DFT results

- CuNiGe₃O₈ in No. 8, -0.75% isotropic strain within the (100) plane: HISS calculated VBM–CBM gap 4.72 eV
- ordered Ga₀.₆Al₀.₄As in No. 119: LDA atomic volume 22.3 A^3/atom
- intermetallic MgTi₂Ta in No. 65, cell parameters taken from MgSc₂Ta: r2SCAN N(E) within ~0.2 eV of EF 0.844 states/eV per atom, ⟨vF⟩ 2.484 10⁵ m/s, intraband plasma frequency ωp (isotropic average) 2.892 eV, orientationally averaged ρλ figure of merit 17.57 10⁻¹⁶ Ω m²
- MgGa₂SeSTe₂ in No. 1: RS-DDH calculated VBM–CBM gap 2.48 eV
- LaPtSi3 in I4mm, on the lattice of LaPtGe3: PBEsol N(E) within ~0.2 eV of EF 0.300 states/eV per atom
- Ca₃S₂Se in No. 164: LDA mh* (harmonic average over directions) 0.465 m₀
- yttrium hafnium oxide Y₂HfO₃ in No. 139: MACE-MPA-0 (machine-learned potential) bulk modulus B0 173 GPa
- hafnium platinum silicide HfPtSi in No. 62: r2SCAN atomic volume 16.0 A^3/atom [experiment: volume = 15.91 Å³/atom (diffraction)]